Calculated properties

Task: estimate the HSEsol result for IrGe [Pnma].
Answer: calculated VBM–CBM gap 0.00 eV
As measured, IrGe (Pnma) has a band gap of 0 eV (B13, MnP type, a metal, no gap).

Q: What does HSE06 give for InTeO3H [P-1]?
A: The calculated VBM–CBM gap is 2.96 eV.

Q: What does WC give for ZnAl2O4 spinel [Fd-3m] (under uniaxial strain of +1% in the [110] direction)?
A: The calculated VBM–CBM gap is 3.91 eV.

Task: estimate the HSE06 result for YLuH2O2S2 [Pm] (+2.4% (001) biaxial strain).
Answer: calculated VBM–CBM gap 3.86 eV

Task: estimate the HSE12s result for BaCuO2 [Cmmm] (under uniaxial strain of -0.8% in the [010] direction).
Answer: calculated VBM–CBM gap 0.00 eV

Q: What does HSEsol+SOC give for RuCoAg2Al6 [P3m1] (-1.2% (10-10) biaxial strain)?
A: The calculated VBM–CBM gap is 0.00 eV.

Q: What does r2SCAN give for Ti5AlC2 [P-6m2]?
A: The calculated VBM–CBM gap is 0.00 eV.

Q: What does HSE06 give for LiYbSe2 [R-3m] (in the unit cell of LiYbS2) (remark: 4f levels left out)?
A: The calculated VBM–CBM gap is 1.83 eV.

Task: estimate the HSE06 result for Si.
Answer: calculated VBM–CBM gap 1.20 eV
In the lab, it shows a band gap of 1.12 eV (adamantine, 300 K).

Q: What does SG4 give for TlNa2Bi [Pmmn] (remark: doubtful: the k-points may have missed a band edge, or a crossing of bands)?
A: The calculated VBM–CBM gap is 0.24 eV.

Task: estimate the LAK result for Zr2Ta3Cr [R-3m] (under uniaxial strain of +2.4% in the [1-100] direction).
Answer: calculated VBM–CBM gap 0.00 eV

Task: estimate the rev-vdW-DF2+SOC result for LuHI2 [P63/mmc] (in the unit cell of LaHI2).
Answer: calculated VBM–CBM gap 2.39 eV

Q: What does HSEsol give for Pt4MgGa5 [Cm] (-1% uniaxial strain along [001])?
A: The calculated VBM–CBM gap is 0.00 eV.

Task: estimate the evGW@r²SCAN result for NiMoF6 [R-3] (under uniaxial strain of +2.4% in the [0001] direction).
Answer: calculated VBM–CBM gap 4.40 eV

Task: estimate the DD-r²SCANH result for WMo2Se6 [P-6m2] (+1.5% biaxial strain in the (0001) plane).
Answer: calculated VBM–CBM gap 1.38 eV

Task: estimate the r2SCAN result for Mn5B2Sn [I4/mcm].
Answer: calculated VBM–CBM gap 0.00 eV

Task: estimate the PBEsol result for NiCu6Ge [P-6m2] (in the unit cell of PdCu6Ge).
Answer: calculated VBM–CBM gap 0.00 eV

Task: estimate the r²SCAN+D4 result for beta-TeO2 [Pbca] (+1.6% uniaxial strain along [001]).
Answer: calculated VBM–CBM gap 2.73 eV
Measurements on unstrained TeO2 (Pbca) find an optical gap of 3.7 eV (optical absorption).

Task: estimate the LAK result for Hg2CdTe3 [P-3m1] (in the unit cell of Hg2ZnTe3).
Answer: calculated VBM–CBM gap 0.00 eV

Q: What does AM05 give for Pb3MgSe4 [R-3m] (under uniaxial strain of -1.5% in the [1-100] direction)?
A: The calculated VBM–CBM gap is 0.25 eV.

Q: What does HSE06 give for Ag2SnSe2Te [Cmc21] (pressurized to 1.5 GPa)?
A: The calculated VBM–CBM gap is 0.88 eV.

Q: What does HSE06 give for ScYO3 [R-3]?
A: The calculated VBM–CBM gap is 6.09 eV.
When ScYO3 (amorphous) is measured, the band gap is 6.0 eV (film).

Q: What does GW (G₀W₀@r²SCAN) give for Ba3In2As2P2 [Cm]?
A: The calculated VBM–CBM gap is 0.69 eV.

Task: estimate the GLLB-SC result for calcite-type InBO3 [R-3c] (+1% uniaxial strain along [1-100]).
Answer: calculated VBM–CBM gap 5.20 eV
In experiments on unstrained InBO3 (R-3c), the band gap is 5.4 eV (powder).